Crystal	Space group	Case	Method	Remark	Result	expt.
Ti7N8	P-43m	-	GGA-PBEsol	-	calculated density 5.05 g cm⁻³; signed distance to the hull of all other phases (positive above) 55 meV atom⁻¹; DOS(EF) 0.26 per eV per atom	-
K15In7Ir8O30	P-1	-	r²SCAN	-	net spin moment 0.00 μ_B/atom	-
Li3La3Sb4	I-43d	-	r2SCAN+rVV10	-	calculated density 6.10 g cm⁻³; signed distance to the hull of all other phases (positive above) 179 meV atom⁻¹; energy of cohesion 3.91 eV atom⁻¹	-
Si5O2N2	P21	-	r²SCAN	-	formation energy per atom -1.37 eV atom⁻¹	-
H4TeO5	C2/c	-	HSE	-	calculated band gap including spin-orbit coupling 4.45 eV; signed distance to the hull of all other phases (positive above) 35 meV atom⁻¹	-
CsAlTe2	I4/mcm	-	r2SCAN+rVV10	-	shear modulus of elasticity 13 GPa; E 32 GPa	-
Ba2ZrSe2S2 (001)	I4/mmm	-	r²SCAN	-	VBM depth below vacuum 4.90 eV	-
Hf2Zr2Si7P	P-1	-	r²SCAN	-	net spin moment 0.00 μ_B/atom	-
TaFeCo (211)	Imma	-	r²SCAN	-	vacuum work function 4.43 eV	-
orthorhombic CuGeO3	Pmma	-	r2SCAN+U	-	volume 12.1 Å3/atom	volume 11.98 Å³/atom (diffraction)
CaLa2Cu6 (11-21)	P6/mmm	-	r²SCAN	-	surface energy σ 0.93 J m-2	-
Mg2Pt5Ge	Pbam	-	r²SCAN	-	formation energy per atom -0.74 eV atom⁻¹	-
FePt2Zn	I4/mmm	-	r²SCAN	-	max. atomic moment 3.44 μB; magnetisation μ0M 0.82 T; absolute value of the spin polarization at EF 7 %; energy advantage of parallel spin alignment over the best alternative arrangement 101 meV per magnetic atom	-
SnWO4	Pnna	-	r2SCAN+rVV10	-	volume 13.5 Å3/atom	volume 13.65 Å³/atom (diffraction)
Na2La14Ge7Te8	C2/m	-	r²SCAN	-	shear modulus of elasticity 26 GPa; E 65 GPa	-
LuBiO4	Pbcm	-	HSE06+D3	-	net spin moment 0.00 μ_B/atom	-
Ag2ZnSnS4 (101)	Pc	-	r2SCAN+rVV10	-	surface energy σ 0.56 J m-2	-
BaPdS	Immm	-	r²SCAN	-	volume 28.7 Å3/atom	-
Mn6Fe4Ge5Si	Amm2	double counting: fixed, kelvin: 600	r2SCAN+DMFT at 600 K with a fixed double counting	-	magnetic-ion character at the poorer band edge in DMFT, set to 0 if gapless or if a wide band determines the gap 0.00 %	-
ZrMo2C3	P63/mmc	-	LDA	-	net spin moment 0.00 μ_B/atom	-
MnSn	P63/mmc	-	r²SCAN	-	formation energy per atom 0.01 eV atom⁻¹	-
DyH2Cl	P-3m1	-	r2SCAN+rVV10	4f levels left out	calculated band gap 2.02 eV	-
Y3Os	Pnma	-	r²SCAN	-	formation energy per atom -0.24 eV atom⁻¹	-
A15 Mo3Sn (211)	Pm-3n	-	GGA-PBEsol	-	vacuum work function 4.37 eV	-